According to DFT (r2SCAN), the (100) surface of Mg3SbN (Pm-3m) has a VBM depth below vacuum of 4.82 eV. At the DFT (r2SCAN) level, orthorhombic LuInO3(111) (Ibca) shows a VBM depth below vacuum of 6.06 eV. According to r2SCAN+rVV10, tetragonal Li2SnSiS4(101) (I-42m) has a VBM depth below vacuum of 5.39 eV. According to r2SCAN+rVV10, monoclinic Bi3SbS6(10-2) (P21/m) has a VBM depth below vacuum of 5.47 eV. According to r2SCAN+rVV10, the (100) surface of AgSbS (Pnma) has a VBM depth below vacuum of 4.83 eV. According to DFT (r2SCAN), orthorhombic Co2Mn3O8(010) (Pmn21) has a VBM depth below vacuum of 6.09 eV. At the DFT (r2SCAN) level, cubic In4GeS4(111) (Pa-3) shows a VBM depth below vacuum of 5.65 eV. At the DFT (r2SCAN) level, monoclinic ThCN(11-1) (C2/m) shows a VBM depth below vacuum of 4.54 eV. At the DFT (r2SCAN) level, the (010) surface of NaGdTi2O6 (Pmn21) shows a VBM depth below vacuum of 6.94 eV. According to DFT (r2SCAN), rhombohedral TiVO3(01-12) (R-3) has a VBM depth below vacuum of 3.59 eV. According to r2SCAN+rVV10, the (011) surface of Y2TeSe2 (Immm) has a VBM depth below vacuum of 5.81 eV. According to DFT (r2SCAN), the (013) face of orthorhombic BYF (BaY2F8) (I222) has a VBM depth below vacuum of 8.47 eV. According to DFT (r2SCAN), rhombohedral Mg2CoCr3S8(02-21) (R-3m) has a VBM depth below vacuum of 5.68 eV. According to r2SCAN+rVV10, monoclinic Rb2Th(AsO4)2(110) (P21/c) has a VBM depth below vacuum of 5.73 eV. According to r2SCAN+rVV10, trigonal AlSiTe3(0001) (P-31m) has a VBM depth below vacuum of 5.60 eV. According to DFT (r2SCAN), monoclinic aluminum niobate(001) has a VBM depth below vacuum of 7.15 eV. According to r2SCAN+U, monoclinic Ba4FeNbO8(100) (P21/c) has a VBM depth below vacuum of 2.90 eV. At the DFT (r2SCAN) level, ilmenite-type zinc metasilicate(0001) (R-3) shows a VBM depth below vacuum of 6.19 eV. At the r2SCAN+U level, monoclinic PbTi2O6(10-1) (C2/m) shows a VBM depth below vacuum of 7.26 eV. According to DFT (r2SCAN), cubic boron arsenide(110) (F-43m) has a VBM depth below vacuum of 5.28 eV. According to DFT (r2SCAN), the (10-1) surface of Ba2Mg3H10 (C2/m) has a VBM depth below vacuum of 5.32 eV. At the r2SCAN+rVV10 level, the (100) face of antimonselite (antimony selenide) shows a VBM depth below vacuum of 5.33 eV. Measurements on it find an ionisation energy of 5.13 eV (orthorhombic, Pbnm setting, (100) face, XPS valence band edge and secondary electron cut-off). At the r2SCAN+rVV10 level, the (110) surface of Mg2HgTe2Se (Cmc21) shows a VBM depth below vacuum of 5.98 eV. According to r2SCAN+rVV10, rhombohedral ScInSe2(0001) (R-3m) has a VBM depth below vacuum of 4.32 eV.